Computed values

compound  space group  system  experimental value  functional  remark  result
beta-SiC  -  +3.6% uniaxial strain along [110]  unstrained SiC (F-43m): volume = 10.35 Å³/atom (diffraction)  Tersoff (force field)  -  volume 10.4 Å^3/atom
K5NBr2  P4/mmm  -  -  SevenNet-0 (machine-learned potential)  -  Voigt–Reuss–Hill shear modulus 3.25 GPa; E_Hill 8.16 GPa; elastic tensor component C11 11.87 GPa; elastic tensor component C12 6.54 GPa; elastic tensor component C13 2.41 GPa; elastic tensor component C33 7.17 GPa
AgFeH4  Cmmm, #65  -  -  LDA  -  computed E_g 0.00 eV
SrV2P4O14  P-1, #2  +1.5% uniaxial strain along [010]  -  r²SCAN  -  computed E_g 0.00 eV
In2AsSb  P-4m2, #115  -  InAs0.50Sb0.50 (alloy, zinc blende, F-43m): band gap = 0.11 eV (film, 5 K, magneto-infrared transmission)  TPSS  -  computed E_g 0.00 eV
K4ZnP2  R-3m  +3% shear strain between [0001] and [1-100]  -  PBE  doubtful  directionally averaged hole effective mass (harmonic mean) 2.513 mₑ
Ta3TiC4  Pm-3m, #221  -  -  MACE-MPA-0 (machine-learned potential)  -  volume 10.9 Å^3/atom
CoNi3Si8  R-3m, #166  -  -  PBE  -  volume 13.2 Å^3/atom